Computed values

With r²SCAN, we obtain for Co4TlAs12 (Im-3, No. 204) a V/N of 16.9 Å^3/atom.

Calculations on La2HfO5 (Pnma, No. 62) with r²SCAN yield a V/N of 16.4 Å^3/atom.

Calculations on NaSr15Ir8Ta8O48 (R3, No. 146) with r²SCAN yield a V/N of 12.6 Å^3/atom.

Calculations on TiV2Tc3 (P4/mmm) with r²SCAN yield a V/N of 14.0 Å^3/atom.

Calculations on Sr3In8SiI32 (C2/m, No. 12) with optB86b-vdW yield a V/N of 43.7 Å^3/atom.

Calculations on LaHf2N3 (P63/mmc, No. 194) with r²SCAN yield a V/N of 13.6 Å^3/atom.

Calculations on NiAs-type CoSb (P63/mmc, No. 194) with r²SCAN yield a V/N of 16.7 Å^3/atom. In experiments on CoSb (P63/mmc), the volume is 17.03 Å³/atom (diffraction).

With r²SCAN, we obtain for CoNi2Sn2S2 (C2/m) a V/N of 16.1 Å^3/atom.

Calculations on Na2Pd2In (P-3m1, No. 164) with r²SCAN+rVV10 yield a V/N of 21.5 Å^3/atom.

Calculations on KMg3AsTe2 (P63/mmc, No. 194) with r²SCAN yield a V/N of 30.6 Å^3/atom.

Calculations on TiV4W8Hg2 (P21/c, No. 14) with r²SCAN yield a V/N of 16.3 Å^3/atom.

Calculations on Mn2CrSbO6 (P21, No. 4) with r²SCAN+U yield a V/N of 11.4 Å^3/atom. Experimentally, Mn2CrSbO6 (P21/c) has a volume of 10.63 Å³/atom (300 K, diffraction).

Calculations on CuInSe2 (P2/m, No. 10) with r²SCAN+rVV10 yield a V/N of 24.1 Å^3/atom. When CuInSe2 (I-42d) is measured, the volume is 24.30 Å³/atom (293 K, diffraction).

Calculations on TlInTeO6 (P-421m) with r²SCAN+rVV10 yield a V/N of 12.8 Å^3/atom.

With r²SCAN+U, we obtain for Mg12FeO13 (R-3, No. 148) a V/N of 9.4 Å^3/atom.

Calculations on PtCu2Be8Zn (P-4m2, No. 115) with r²SCAN yield a V/N of 9.3 Å^3/atom.

Calculations on Sc5Ti4N6 (P-1, No. 2) with r²SCAN yield a V/N of 12.8 Å^3/atom.

With r²SCAN+rVV10, we obtain for (H3O)2(N2O4)(NO3)2 (P-1, No. 2) a V/N of 10.2 Å^3/atom.

Calculations on Ca4Pt (P4/nbm) with r²SCAN yield a V/N of 33.6 Å^3/atom.

With r²SCAN, we obtain for PaMn2 (Cmcm, No. 63) a V/N of 17.6 Å^3/atom.

Calculations on Mn3FeRh4PdHg3 (Pmm2, No. 25) with r²SCAN yield a V/N of 16.3 Å^3/atom.

Calculations on OsPt3Si2 (P-4m2, No. 115) with r²SCAN yield a V/N of 15.2 Å^3/atom.

Calculations on Zr6GeTa2O18 (P21, No. 4) with r²SCAN yield a V/N of 12.8 Å^3/atom.

Calculations on Ca2GaSb(BO3)4 (P-1, No. 2) with r²SCAN yield a V/N of 10.6 Å^3/atom.

With r²SCAN, we obtain for Ga2Ti2Sn2O9 (Pbcn, No. 60) a V/N of 13.7 Å^3/atom.

Calculations on NbO(AsO4) (Pnma) with r²SCAN yield a V/N of 14.2 Å^3/atom.

Calculations on Co3Au6Ge5 (P-31m) with r²SCAN yield a V/N of 16.3 Å^3/atom.

With r²SCAN, we obtain for Ga3O4F (Pnnm, No. 58) a V/N of 12.8 Å^3/atom.

With optB86b-vdW, we obtain for Sr2Y2As3 (R-3m, No. 166) a V/N of 31.0 Å^3/atom.

With r²SCAN+rVV10, we obtain for NiTiF8 (Pnma, No. 62) a V/N of 11.4 Å^3/atom.

Calculations on Ta2Nb2C3As2 (P63/mmc, No. 194) with r²SCAN yield a V/N of 13.6 Å^3/atom.

Calculations on LiLaO2 (P21/c, No. 14) with GGA-PBEsol yield a V/N of 12.8 Å^3/atom.